First-principles data

## δ-NW, (0001) in-plane biaxial strain of -0.75%
DFT (LDA) results
calculated E_gap: 0.00 eV

## rhombohedral MgO₂Zn (R3̄m), (0001) in-plane biaxial strain of -2%
DFT-PBE results
remark: without LO-TO splitting
highest Γ-point phonon frequency: 540 1/cm

## cubic GdLaPd₄ (F4̄3m)
DFT-r2SCAN results
remark: doubtful
DOS within ~0.2 eV of EF: 0.333 states/eV per atom
DOS spin polarization near EF: 9.43 %

## monoclinic AlAs₄GaIn₂ (Cm)
GW (G₀W₀@PBE) results
calculated E_gap: 0.96 eV

## wurtzite SZn, (0001) in-plane biaxial strain of -1%
HSE06@PBE results
calculated E_gap: 3.23 eV
measured: unstrained SZn (2H, P63mc): band gap = 3.91 eV (2 K, gap at Gamma)

## orthorhombic Cu₃Rh (Cmmm), (001) in-plane biaxial strain of -1.5%
PET-OMAD-S (machine-learned potential) results
lowest zone-centre optic mode frequency (negative when imaginary): 93.42 1/cm

## In₂SSe, two-dimensional crystal, uniaxial strain of +1% in the sheet plane, transverse to the shortest primitive vector
DFT (LDA) results
remark: doubtful
directionally averaged hole effective mass (harmonic mean): 3.096 m₀

## trigonal CdHgSTe (P3m1), (0001) in-plane biaxial strain of +0.8%
DFT-PBE results
remark: without LO-TO splitting
highest Γ-point phonon frequency: 239 1/cm

## orthorhombic Cd₂SSeTe₂Zn₂ (Pmm2)
DFT-PBE results
formation energy per atom: -0.53 eV per atom

## tetragonal Ga₂S₂Te (I4₁md), (001) in-plane biaxial strain of -2.4%
MACE-MPA-0+D3(BJ) (machine-learned potential) results
V/N: 24.8 Å³/atom

## CdZnSi2O6 (R3), +3% uniaxial strain along [1-100]
PBE+D3(BJ) results
calculated E_gap: 2.89 eV

## tetragonal F₄MnRb₂ (I4/mmm)
DFT (LDA) results
maximum spin magnetic moment on a single atom: 4.776 μ_B

## hexagonal NaO (P6̄2m)
RPBE results
calculated smallest direct gap: 2.573 eV

## tetragonal CdS₂Te₂Zn₃ (P4̄m2), (001) in-plane biaxial strain of -0.8%
DFT-PBE results
a-axis lattice constant: 4.153 Å
cell length c: 11.96 Å
density: 5.055 g cm⁻³
mean nearest-neighbor separation: 2.519 Å
smallest first-neighbour distance of sulfur: 2.414 Å
longest center-to-vertex distance in the S coordination polyhedron: 2.423 Å

## trigonal Mo₃S₅Se₃Sn (P3m1), uniaxial strain ε = -1% along [112̄0]
PBE+D3(BJ) results
a-axis lattice constant: 3.306 Å
cell length c: 24.42 Å
density: 5.811 g cm⁻³
mean nearest-neighbor separation: 2.486 Å
smallest first-neighbour distance of selenium: 2.528 Å
longest center-to-vertex distance in the Se coordination polyhedron: 2.546 Å

## trigonal As₂CGeTe₅ (P3m1)
r²SCAN+rVV10 results
calculated E_gap: 0.00 eV

## tetragonal As₂Cu₃Pt (P4̄m2)
DFT (LDA) results
V/N: 14.2 Å³/atom

## B1 MgTe, (001) in-plane biaxial strain of +0.5%
HSE06@PBE results
calculated smallest direct gap: 3.061 eV
measured: unstrained MgTe (F-43m): band gap = 3.5 eV (quoted in the Experimental column of Table 1)

## cubic AlPtW₆ (Pm3̄), (001) in-plane biaxial strain of +1.5%
LDA+SOC results
DOS within ~0.2 eV of EF: 0.545 states/eV per atom

## GeTa2C2Sn (P3m1), -0.5% biaxial strain in the (0001) plane
DFT-r2SCAN results
calculated E_gap: 0.00 eV

## monoclinic Si₂TiZr (P2₁/m)
MACE-MPA-0 (machine-learned potential) results
lowest zone-centre optic mode frequency (negative when imaginary): 132.9 1/cm

## C15 Al₂Y
MACE-MPA-0 (machine-learned potential) results
remark: without LO-TO splitting
highest Γ-point phonon frequency: 317 1/cm

## trigonal Mo₂S₃Te (P3m1), uniaxial strain ε = -1% along [112̄0]
rVV10 results
remark: doubtful: the gap is so narrow that the bands may be inverted
me*: 0.65 m₀

## cubic GeMg₂O₄ (Fd3̄m), (110) plane strained biaxially by +2%, remaining dimensions unchanged
DFT-PBEsol results
me*: 0.30 m₀

## trigonal GeSi₃ (P3m1)
DFT-PBEsol results
V/N: 20.7 Å³/atom

## rhombohedral Cd₂SeTe (R3m)
bond-order (force field) results
remark: without LO-TO splitting
highest Γ-point phonon frequency: 215 1/cm

## GaAl3O6 (R-3)
DFT-r2SCAN results
Hill shear modulus: 127.6 GPa
Young's modulus (Voigt–Reuss–Hill average): 317.3 GPa
elastic tensor component C11: 461.0 GPa
elastic tensor component C12: 146.2 GPa
elastic tensor component C13: 79.80 GPa

## HfSTe, two-dimensional crystal
WC results
remark: without LO-TO splitting
highest Γ-point phonon frequency: 295 1/cm

## hexagonal BrCl₂Na₃ (P6̄m2)
SevenNet-0 (machine-learned potential) results
B0: 21 GPa

## SrHf3O6 (P4/mmm)
DFT-PBEsol results
calculated E_gap: 0.00 eV

## monoclinic C₆Si₅Sn (C2)
DFT-r2SCAN results
formation energy per atom: -0.13 eV per atom

## Ba2MnFeO6 (P4/mmm)
DFT-PBEsol results
formation energy per atom: -2.11 eV per atom